Compound  Symmetry  Case  Functional  Remark  Calculated lowest direct bandgap [eV]  measured
calcium chloride (CaCl2)  -  isolated sheet  r²SCAN+D3(BJ)  -  6.697  -
InGa2B3N6  P3m1  -  LDA  -  0.651  -
Ga2AsCl  Pmn21  +1% biaxial strain parallel to (001)  PBEsol  -  0.844  -
ordered Sc0.8Ga0.2N  C2/m  +1% biaxial strain parallel to (100)  PBE  -  1.311  -
Hf2ZrSnO8  P1  +2.4% uniaxial strain along [001], other dimensions held  HSE06@PBE  -  5.279  -
Ta3VO10  Pm  +3% biaxial strain parallel to (001)  PBE+U  -  1.908  -
lutetium niobate (LuNbO4)  P2/c  -0.75% biaxial strain parallel to (001)  PBEsol  -  3.576  -
Al3BSb2As2  Pmm2  -  HSE06  -  0.594  -
tin carbide (SnC)  P63mc  -  PBE  -  0.707  -
Y3ScO6  Cmc21  -  HSE06  -  5.391  -
InGaAl2Se6  Cm  -  HSE06  -  1.412  -
CaPbHf2O6  Pmm2  -  HSE06@PBE  -  4.688  -
GaSc3O6  R3  +1% biaxial strain in the (0001) plane, other dimensions held  HSE06  -  6.174  -
aluminum nitride (AlN)  F-43m  -  MS2  -  4.508  AlN (F-43m): smallest direct gap 5.93 eV (film, spectroscopic ellipsometry)
CaHfO2F2  R3m  -  WC  -  4.575  -
TiSiC2  R3m  -  HSE06+D3(BJ)  -  2.217  -
CaPbZrTiO6  Pm  +3% biaxial strain parallel to (010)  PBEsol  -  2.995  -
SrCa3Zn2N4  Amm2  -  HSE06@PBE  -  1.826  -
LiBeAs  P4/nmm  ε_[100] = -1%, uniaxial  PBE0@PBE  -  2.566  -
Na2TaNbO6  P4/mmm  +2.25% shear, axes [001] and [100]  HSE06@PBE  -  3.879  -
hexagonal sodium antimonide  -  +0.8% biaxial strain parallel to (0001)  PBEsol  -  0.402  unstrained Na3Sb (α, P63/mmc): band gap 1.1 eV
SnGe5Se2Te4  Cm  ε_[001] = +2%, uniaxial  HSE06@PBE  -  0.929  -
calcium titanium oxide (CaTiO3)  Amm2  -  LDA  -  2.755  CaTiO3 (orthorhombic perovskite, Pnma): smallest direct gap 3.5 eV (Gamma-Gamma, approximate)
bismuth(III) sulfide (Bi2S3)  -  isolated sheet, using the Bi2Se3 cell parameters  HSE06@PBE  -  1.983  -
Al4B3P7  Cm  +1% equibiaxial strain in (001), other strain components zero  r2SCAN  -  1.255  -
Li2NbBiO6  R-3  +2.25% equibiaxial strain in (0001), other strain components zero  PBE  -  1.331  -
ordered Ga0.5Al0.5Sb  P-4m2  -  r²SCAN0  doubtful: the step to a band edge, which was taken from another method's bands, may not hold here  1.826  -
Bi2Sb2SeTe5  -  isolated sheet, uniaxially strained by +1.5% along a shortest lattice vector  HSE06+D3(BJ)  -  1.271  -
zincblende magnesium sulphide  -  -  PBEsol+D3(BJ)  -  3.540  -
rubidium fluoride (RbF)  Fm-3m  ε_[110] = +2%, uniaxial  rSCAN  -  6.796  unstrained RbF (NaCl structure, Fm-3m): band gap 10.3 eV
ordered W0.5Mo0.5O3  Amm2  +3.38% shear, axes [010] and [001]  HSE06  -  2.642  -
InAl5P6  P3m1  -  PBE  -  1.639  -